crystal	space group	system	theory	remark	result	experimental value
BaSe2S	Cc	-	r²SCAN	doubtful: it relaxed to a cell whose proportions differ from the given one's by over 8%; without LO-TO splitting	top optical phonon 349 cm⁻¹	-
Ga2Se2SrTe2	Cccm, No. 66	-	LDA	-	mean electron mass 0.29 electron masses	-
tin(IV) nitride	R-3m, No. 166	-	PET-OMAD-S (machine-learned potential)	-	volume 12.9 Å³ per atom	-
Sr3SnSe4	Pm-3m	-	PBE0	-	calculated band gap 1.69 eV	-
ScCd3AlO6	R3m	-	HSE	-	lattice constant a 3.373 Å; lattice constant c 44.66 Å; density 5.721 g/cm³; mean distance to the nearest neighbour 2.054 Å; shortest distance from Al to its first shell of neighbours 1.842 Å; longest distance from Al to its first shell of neighbours 1.947 Å	-
Ac4N2Se3	C2/m, No. 12	-	GGA-PBEsol	-	mean distance from Se to its 5 nearest neighbours 3.254 Å	-
AlBGaP3	P3m1, No. 156	-	GGA-PBEsol	-	volume 17.3 Å³ per atom	-
Au4SnSb (gold tin antimonide)	P4mm, No. 99	-	HSE	doubtful: it relaxed to a cell whose proportions differ from the given one's by over 8%	calculated band gap 0.00 eV	-
L12 titanium trialuminide	-	-	EAM (force field)	without LO-TO splitting	top optical phonon 290 cm⁻¹	-
Mg3ZnO4 (magnesium zinc oxide)	I-42m, No. 121	-	r²SCAN	-	volume 11.8 Å³ per atom	-
Mn-Fe-Al compound Mn2FeAl	F-43m, No. 216	-	HSE	without LO-TO splitting	top optical phonon 277 cm⁻¹	-
AsBrCl2	P1, No. 1	at a pressure of 8 GPa	LDA	without LO-TO splitting	top optical phonon 332 cm⁻¹	-
Mg2SnZn2Te5 (magnesium tin zinc telluride)	Imm2, No. 44	-	r²SCAN	-	lowest optical phonon at the zone centre (negative if imaginary) 24.10 cm⁻¹; mean electronic relative permittivity 7.299; long-wavelength refractive index (mean over directions) 2.702	-
AgCuSiTe4Zn	I-4, No. 82	-	GGA-PBEsol	-	elastic constant C44 29.32 GPa; Poisson's ratio (Hill average) 0.328; longitudinal speed of sound in a polycrystal 3.756 km/s; transverse speed of sound in a polycrystal 1.901 km/s; elastic Debye temperature 210.3 K	-
ClF6K	R-3, No. 148	uniaxial strain ∥ [11-20]: +2.25%	r²SCAN+D3(BJ)	-	volume 13.9 Å³ per atom	-
Fe-Au compound FeAu3	I4/mmm, No. 139	-	r²SCAN	-	density 16.29 g/cm³; mean distance to the nearest neighbour 2.830 Å; lattice constant a 4.002 Å; lattice constant c 8.233 Å; mean distance from the Au site to its 12 nearest neighbours 2.857 Å	-
Ca2NPSr	P4/mmm, No. 123	-	PET-OMAD-S+D3(BJ) (machine-learned potential)	-	volume 21.0 Å³ per atom	-
monoclinic aluminium niobate	-	-	PET-MAD-S 1.6 (machine-learned potential)	-	mean lattice thermal conductivity at 300 K 14.07 W/(m K); mean lattice thermal conductivity at 300 K with a single isotope of each element 14.08 W/(m K)	thermal conductivity = 2 W/(m K) (polycrystal, 90.6% dense, 298 K, laser flash with DSC heat capacity)
CsKAuP	P21/m	at 2 GPa	r²SCAN	without LO-TO splitting	top optical phonon 325 cm⁻¹	-
Nb-V-Pd compound NbV2Pd3	P4/mmm, No. 123	-	MACE-MPA-0 (machine-learned potential)	-	lowest optical phonon at the zone centre (negative if imaginary) 79.82 cm⁻¹	-
BFO	Pm, No. 6	-	LAK	not the ground state	net moment 1.00 μB per atom	BiFeO3 (perovskite): saturation moment per atom = 0.01 μB (in a saturating field, 5 K, weak ferromagnetism of canted antiferromagnet, epitaxial film, SQUID magnetometry)
Au-Ni-In compound AuNiIn	F-43m, No. 216	at the lattice parameters of AuAgIn	LDA+SOC	-	density of states within about 0.2 eV of the Fermi level 0.845 states/eV per atom; largest spin moment on one atom 0.000 μB	-
Pd-Cu compound Pd3Cu5	Cmmm, No. 65	uniaxial strain ∥ [001]: +0.8%	HSEsol	doubtful: it relaxed to a cell whose proportions differ from the given one's by over 8%	calculated band gap 0.00 eV	-
Hf-Ru-In compound HfRu2In	P4/mmm, No. 123	-	GGA-PBEsol	-	resistivity at 300 K 11.4 μΩ cm	-
Mg-Sc-Rh compound MgSc2Rh	P4mm, No. 99	at a pressure of 6 GPa	optB86b-vdW	-	density of states within about 0.2 eV of the Fermi level 1.295 states/eV per atom; mean Fermi velocity 1.912 10⁵ m/s; largest spin moment on one atom 0.000 μB	-
Y-Zn compound Y3Zn	P4/mmm, No. 123	-	r²SCAN	-	resistivity from phonons at 300 K (in the basal plane) 87.26 μΩ cm; resistivity from phonons at 300 K (along c) 115.0 μΩ cm; electron-phonon coupling constant λ 0.599; electrons' mean free path at 300 K 2.292 nm	-
KGeO3	P4mm	-	r²SCAN	-	energy of formation -1.42 eV per atom	-
InGa3As4 (indium gallium arsenide)	Pmm2, No. 25	(010)-plane biaxial strain: -0.5%	HISS	without LO-TO splitting	top optical phonon 280 cm⁻¹	-
L10 titanium aluminide	-	-	PET-OMAD-S (machine-learned potential)	-	shear modulus (Hill average) 62.83 GPa; Young's modulus (Hill average) 157.4 GPa; Poisson's ratio (Hill average) 0.253; longitudinal speed of sound in a polycrystal 6.942 km/s; transverse speed of sound in a polycrystal 3.994 km/s; elastic Debye temperature 526.5 K	TiAl (γ, P4/mmm): shear modulus = 75.7 GPa (298 K), Young's modulus = 175 GPa, Poisson's ratio = 0.238
HfTi2O	Cmmm	-	RPA@r²SCAN	-	energy of formation -1.49 eV per atom	-
La-Sc-Pt-Zn compound LaScPt2Zn	I-4m2, No. 119	at the lattice parameters of SrScPt2Zn	HISS	-	density of states within about 0.2 eV of the Fermi level 0.542 states/eV per atom	-
GeSiTi2	Amm2, No. 38	-	GGA-PBEsol	-	energy of formation -0.75 eV per atom	-